Simulation summary

Crystal	Symmetry	Method	Atomic volume [A^3/atom]	expt.
rhombohedral DyKS₂	R3̄m	r2SCAN+rVV10	25.4	volume = 25.68 Å³/atom (294 K, diffraction)